First-principles data

- hafnium titanium nitride HfTi3N4 (Pm-3m): r2SCAN zero-point volume expansion 0.70 % of volume, V(300 K) 10.23 Å³ per atom, mass density at 300 K 7.68 g/cm3, static-lattice bulk modulus 285 GPa, B(0 K) 278 GPa, B(300 K) 274 GPa
- manganese carbide Mn3C (Pnma): r2SCAN zero-point volume expansion 0.82 % of volume, V(300 K) 10.88 Å³ per atom, mass density at 300 K 6.74 g/cm3, static-lattice bulk modulus 110 GPa, B(0 K) 108 GPa, B(300 K) 106 GPa; vs observed: density = 7.53 g/cm³ (X-ray)
- chromium niobium sulfide CrNb4S8 (P63/mmc): r2SCAN zero-point volume expansion 0.55 % of volume, V(300 K) 18.19 Å³ per atom, mass density at 300 K 4.78 g/cm3, static-lattice bulk modulus 79 GPa, B(0 K) 77 GPa, B(300 K) 75 GPa
- Ti8CN7 (Fm-3m): r2SCAN zero-point volume expansion 0.75 % of volume, V(300 K) 9.66 Å³ per atom, mass density at 300 K 5.30 g/cm3, static-lattice bulk modulus 291 GPa, B(0 K) 283 GPa, B(300 K) 280 GPa
- B2 NiAl: r2SCAN zero-point volume expansion 0.64 % of volume, V(300 K) 11.89 Å³ per atom, mass density at 300 K 5.98 g/cm3, static-lattice bulk modulus 176 GPa, B(0 K) 172 GPa, B(300 K) 168 GPa; vs observed: volume = 11.96 Å³/atom (diffraction), density = 5.86 g/cm³, bulk modulus = 158 GPa
- scandium aluminum oxide Sc6Al2O (Fm-3m): r2SCAN zero-point volume expansion 0.59 % of volume, V(300 K) 19.37 Å³ per atom, mass density at 300 K 3.24 g/cm3, static-lattice bulk modulus 84 GPa, B(0 K) 82 GPa, B(300 K) 81 GPa
- nickel platinum silicide Ni3PtSi4 (P21/m): r2SCAN zero-point volume expansion 0.56 % of volume, V(300 K) 12.86 Å³ per atom, mass density at 300 K 7.80 g/cm3, static-lattice bulk modulus 182 GPa, B(0 K) 178 GPa, B(300 K) 174 GPa
- full-Heusler Pd2MnSn: r2SCAN zero-point volume expansion 0.42 % of volume, V(300 K) 16.55 Å³ per atom, mass density at 300 K 9.69 g/cm3, static-lattice bulk modulus 140 GPa, B(0 K) 138 GPa, B(300 K) 131 GPa; vs observed: volume = 16.25 Å³/atom (diffraction)